DFT (LDA) run on SnCuO₂ (P4mm, tetragonal), ultrathin sheet, number of layers: 3 (remark: doubtful) finished: electron work function = 5.12 eV
optB86b-vdW run on Ni2In-type MnCoGe, (112̄0) surface, 8.2 Å thick film finished: electron work function = 4.82 eV
AM05 run on Al (I4/mmm, tetragonal) finished: basal-plane resistivity scaling figure of merit (ρ0λ) = 5.139 10⁻¹⁶ Ω m², ρ × λ parallel to the c axis = 5.055 10⁻¹⁶ Ω m²
DFT-r2SCAN run on ZrGa₃ (I4/mmm, tetragonal), (100) surface, 3.9 Å thick film finished: electron work function = 3.96 eV
DFT-PBEsol run on CaSnSiO5 (C2/c) finished: unit-cell edge length a = 6.695 Å, b = 8.922 Å, unit cell dimension c = 7.174 Å, ρ_calc = 4.509 g/cm^3, mean nearest-neighbour distance = 1.799 Å, angle β between the conventional lattice vectors a and c = 113.4 deg; vs measured: a = 6.668 Å (X-ray diffraction, on the paper's own axes), density 4.3 g/cm³ (malayaite)
DFT (LDA) run on CuPt-ordered In₀.₅Al₀.₅P (R3m, rhombohedral), (112̄0) surface, 6.1 Å thick film finished: ionization potential (IP) = 5.52 eV
DFT-PBEsol run on Sn₄Ge₃ (C2/m, monoclinic) finished: volume per atom = 24.1 Å^3/atom
vdW-DF-cx run on C15 HfZn2 (Fd-3m), Zr substituting for Hf, 1 in 8 finished: DOS within ~0.4 eV of EF = 0.941 states/eV per atom
PET-OMAD-S (machine-learned potential) run on ordered W₀.₅Mo₀.₅N (Pmm2, orthorhombic), (100) surface, 10.0 Å thick film finished: surface energy σ = 1.97 J m-2
DFT-PBEsol run on LiCaP (P31m), Mg substituting for Li, 1 in 9 (remark: doubtful) finished: M_tot per cell = 0.478 μB, largest local magnetic moment (spin contribution) = 0.011 μB
LAK run on ordered Cd₀.₈Hg₀.₂S (I4̄m2, tetragonal), (100) surface, 6.3 Å thick film (remark: doubtful: it includes the strain energy of another functional's geometry) finished: surface energy σ = 0.50 J m-2
r2SCAN+D3(BJ) run on ordered W₀.₅Mo₀.₅S₁.₂₅Se₀.₇₅ (P3m1, trigonal), S-site Cl (Cl(S)) (site 4 of 5), substitution level 1/15 finished: substitution energy = 1.58 eV